DFT results

## BiIn3O6 in R3, +2% uniaxial strain along [11-20]
DFT (PBE) results
volume: 14.2 Å³ per atom

## wurtzite ZnO, -2.4% equibiaxial strain in (0001), other strain components zero
HSE06@PBE results
calculated bandgap: 2.67 eV
experiment: unstrained ZnO (P63mc): band gap = 3.37 eV (powder, 10 K, photoluminescence)

## Ni3Au2Cd3 in Pmmm
SevenNet-l3i5 (machine-learned potential) results
formation enthalpy: 0.00 eV atom⁻¹

## tetragonal ZrTiC2 in P4/mmm, No. 123
PET-OMAD-S (machine-learned potential) results
elastic stiffness constant C44: 115.5 GPa
Poisson's ratio from the Hill-averaged bulk and shear moduli: 0.233
aggregate compressional wave velocity V_P: 8.379 km/s
transverse wave speed c_T in a polycrystalline solid: 4.943 km/s
Debye temperature (elastic): 724.3 K

## rhombohedral BePdF6 in R-3, No. 148, (0001) biaxial strain, ε = -2.4%
DFT (PBE) results
directionally averaged hole effective mass (harmonic mean): 3.295 m₀
total energy per atom referenced to zero strain: 4.480 meV per atom
mean biaxial stress (tension positive): -2.237 GPa

## rhombohedral Zr3Ge3N8 in R3, No. 146
PET-OMat-S (machine-learned potential) results
softest optical mode frequency at q = 0 (negative if unstable): 74.94 cm⁻¹

## rhombohedral ZnGaAlO4 in R3m, No. 160, +1.12% [11-20]/[1-100] shear strain
DFT (PBEsol) results
mean nearest-neighbour (NN) spacing: 1.923 Å
shortest Ga–neighbor distance in the first coordination shell: 1.804 Å
longest center-to-vertex distance in the Ga coordination polyhedron: 2.051 Å

## H2CoO2 in P-3m1
HSEsol results
maximum local spin moment: 2.718 μB